KYTi2O6 (space group Amm2) | MACE-MPA-0+D3(BJ) (machine-learned potential) | mean atomic volume 11.8 Å3/atom
In2Ga2SSe3 (space group P3m1), -2% biaxial strain in the (0001) plane | PBE+D4 | mean atomic volume 25.2 Å3/atom
In3P2As (space group P3m1) | PET-OMAD-S (machine-learned potential) (remark: without LO-TO splitting) | ω_max(Γ) 320 cm^-1
TaCu (space group P6_3/mmc) | PET-OMat-S (machine-learned potential) | mean atomic volume 16.4 Å3/atom
La2VFeO6 (space group P2_1/c) | PBE+U | net spin moment 0.30 μB per atom
Au2CuAl (space group I-4m2) | DFT (PBE) | mean atomic volume 15.8 Å3/atom
InGaSe2, two-dimensional (2D) nanosheet | DFT (r2SCAN) | effective mass of electrons 0.17 m_0
Pb2HfTiO6 (space group P4mm) | DFT (PBEsol) | theoretical E_g (direct) 2.782 eV
2H-carborundum | DFT (r2SCAN) (remark: without LO-TO splitting) | ω_max(Γ) 847 cm^-1 [measured: SiC (3-layer polytype, F-43m): highest zone-centre phonon 795 cm⁻¹ (Raman)]
8H-zinc monosulfide (space group P6_3mc), -2% biaxial strain in the (0001) plane | DFT-LDA | harmonic mean of the directional hole effective masses 0.424 m_0 | energy difference ΔE with respect to the unstrained lattice 8.093 meV/atom | avg. in-plane stress (+ = tension) -3.503 GPa [measured: unstrained ZnS (phase not stated): hole mass 0.57 m_e (average weighted mass)]
zinc blende SnGe, at 4 GPa | DFT-LDA | theoretical electronic band gap 0.00 eV
HfTiOs2As2 (space group Amm2) | DFT (r2SCAN) (remark: doubtful: it includes the strain energy of another functional's geometry) | E_form -0.60 eV/atom
InGaN2 (space group P3m1) | rev-vdW-DF2 | mean atomic volume 13.7 Å3/atom
B2 CoFe (space group Pm-3m) | PET-OMat-S (machine-learned potential) | mean atomic volume 11.5 Å3/atom [measured: volume 11.66 Å³/atom (diffraction)]
anatase titanium(IV) oxide, -3% biaxial strain in the (110) plane | GW (G0W0 from PBE) | theoretical E_g (direct) 3.801 eV [measured: unstrained TiO2 (anatase, I41/amd): smallest direct gap 3.5 eV]
Al4AsSb3 (space group P-4m2) | DFT (PBE) | effective mass of electrons 0.11 m_0
B32 lithium aluminide, at 5 GPa | DFT (PBEsol) | DOS within ~0.2 eV of E_F 0.169 states/eV per atom | mean carrier speed at the Fermi energy 5.421 10⁵ m/s
BaCaHfZrO6 (space group F-43m) | MACE-MPA-0 (machine-learned potential) | mean atomic volume 14.6 Å3/atom
GeSi5N8 (space group Pm), -3% biaxial strain in the (010) plane, other dimensions held | MS2 | theoretical E_g (direct) 4.745 eV
Rb5Cl4I (space group P4/mmm), at 0.5 GPa | MACE-MPA-0 (machine-learned potential) | mean atomic volume 37.7 Å3/atom
Ba2FeWO6 (space group Fm-3m), -1% biaxial strain in the (001) plane | DFT (PBEsol) | mean atomic volume 13.0 Å3/atom [measured: unstrained Ba2FeWO6 (Fm-3m): volume 13.46 Å³/atom (diffraction)]
Mn2PtNi5 (space group Pmmm) | PET-OMat-S (machine-learned potential) | E_form -0.18 eV/atom
Y2Sc3AlN6 (space group Cm) | DFT (PBE) | theoretical E_g (direct) 0.749 eV
MoReS4, two-dimensional (2D) nanosheet | MS2 | DOS within ~0.2 eV of E_F 0.600 states/eV per atom